DFT results

At the r2SCAN+rVV10 level, B6N5Sb in Amm2 shows an average DOS within approximately ±0.4 eV of the Fermi level of 0.130 states/eV per atom.
At the PBE level, Co3NiSi8 in Cmmm (under uniaxial strain of +1.5% in the [100] direction) shows an average DOS within approximately ±0.4 eV of the Fermi level of 0.274 states/eV per atom, a strain energy of 1.843 meV/atom and a uniaxial stress (tension positive) of 3.034 GPa.
At the optB88-vdW level, WV3SeTe7 in Pm (on the lattice of WMo3SeTe7) shows an average DOS within approximately ±0.4 eV of the Fermi level of 0.754 states/eV per atom.
According to PBEsol, TiP in Fm-3m (initialized in the C2/m phase) has an average DOS within approximately ±0.4 eV of the Fermi level of 0.625 states/eV per atom.
At the rev-vdW-DF2 level, NbWMo2Se8 in P-6m2 (under uniaxial strain of +1.5% in the [1-100] direction) shows an average DOS within approximately ±0.4 eV of the Fermi level of 0.244 states/eV per atom.
At the PBEsol level, Fe5B2P in I4/mcm (+1.5% biaxial strain in the (001) plane) shows an average DOS within approximately ±0.4 eV of the Fermi level of 0.940 states/eV per atom, a spin polarisation of the electronic states near the Fermi level of -40.18 %, a largest single-site spin moment (m_max) of 1.871 μ_B and an average in-plane stress (σxx + σyy)/2 (tensile > 0) of 4.259 GPa. As measured, unstrained Fe5B2P (tetragonal, I4/mcm) has an ordered moment of 1.73 μB (for Fe, magnetization).
According to LDA, AgNiP in Pnma has an average DOS within approximately ±0.4 eV of the Fermi level of 0.443 states/eV per atom.
At the PBEsol level, Cu5FeSe6 in P3m1 ((0001) in-plane biaxial strain of +1.5%) shows an average DOS within approximately ±0.4 eV of the Fermi level of 0.611 states/eV per atom, a spin polarisation of the electronic states near the Fermi level of -31.16 %, a largest single-site spin moment (m_max) of 2.333 μ_B, a strain energy of 2.389 meV/atom and an average in-plane stress (σxx + σyy)/2 (tensile > 0) of 1.376 GPa.
According to PBE, Mg6CdFeO8 in P4/mmm ((001) in-plane biaxial strain of +1%) (remark: doubtful) has an average DOS within approximately ±0.4 eV of the Fermi level of 0.165 states/eV per atom and a spin polarisation of the electronic states near the Fermi level of -90.94 %.
According to r2SCAN, HfNb2C3 in C2/m (C2/m-ordered, unlike-pair fraction 39%) has an average DOS within approximately ±0.4 eV of the Fermi level of 0.293 states/eV per atom.
At the r2SCAN level, HfTi5N6 in P-1 ((100) in-plane biaxial strain of -1.2%) shows an average DOS within approximately ±0.4 eV of the Fermi level of 0.383 states/eV per atom, a strain energy of 5.902 meV/atom and an average in-plane stress (σxx + σyy)/2 (tensile > 0) of -8.520 GPa.
At the PBEsol level, FeCuPdNi in Pmm2 shows an average DOS within approximately ±0.4 eV of the Fermi level of 0.950 states/eV per atom, a spin polarisation of the electronic states near the Fermi level of -64.17 % and a largest single-site spin moment (m_max) of 3.156 μ_B.
According to LDA, ZrP2 in Pnma (under uniaxial strain of -1% in the [010] direction) (remark: doubtful: the average over energy may be far from the value at the Fermi level itself, and can even change the other way) has an average DOS within approximately ±0.4 eV of the Fermi level of 0.179 states/eV per atom.
According to LDA, ordered Zr0.5Ti4.5Ge3 in Amm2 (P = 6 GPa) has an average DOS within approximately ±0.4 eV of the Fermi level of 0.716 states/eV per atom.
At the BLYP level, HfTaNbZrO8 in Cmm2 (on the lattice of HfTaNbTiO8) (remark: doubtful) shows an average DOS within approximately ±0.4 eV of the Fermi level of 0.495 states/eV per atom.
At the rVV10 level, WSn3Se8 in P-3m1 shows an average DOS within approximately ±0.4 eV of the Fermi level of 0.311 states/eV per atom.